DFT results

| crystal | symmetry | case | theory | remark | result | measured |
|---|---|---|---|---|---|---|
| silica | I4/mmm | -2% uniaxial strain along [100] | r2SCAN | - | energy relative to the unstrained cell 0.111 meV/atom; uniaxial stress, positive in tension -0.128 GPa | - |
| O₉Pb₃Ti₂Zr | Cmmm | at 8 GPa | PBEsol | - | volume 12.3 Å³ per atom | - |
| Ge9Si5 | R3m | -1.6% biaxial strain in the (0001) plane | GFN1-xTB (tight binding) | doubtful: the gap is so narrow that the bands may be crossed or inverted | calculated smallest direct gap 0.774 eV | - |
| Ni9Sn2Sb | I4/mmm | +3% uniaxial strain along [100] | r2SCAN | - | energy relative to the unstrained cell 4.662 meV/atom; uniaxial stress, positive in tension 3.810 GPa | - |
| tungsten mononitride | P6₃/mmc | - | optB88-vdW | - | volume 10.2 Å³ per atom | WN (P-6m2): volume 10.23 Å³/atom (diffraction) |
| indium disilicate | C2/m | at 6 GPa | PBEsol | without LO-TO splitting | top optical phonon 1161 cm⁻¹ | In2Si2O7 (C2/m) at ambient pressure: highest zone-centre phonon 1175 cm⁻¹ (infrared spectroscopy) |
| merenskyite (palladium ditelluride) | - | - | PET-OMAD-S (machine-learned potential) | - | volume 23.8 Å³ per atom | volume 23.90 Å³/atom (113 K, diffraction) |
| Ga₃InTe₄ | P3m1 | - | PET-OMat-S+D3(BJ) (machine-learned potential) | - | bulk modulus 28 GPa | - |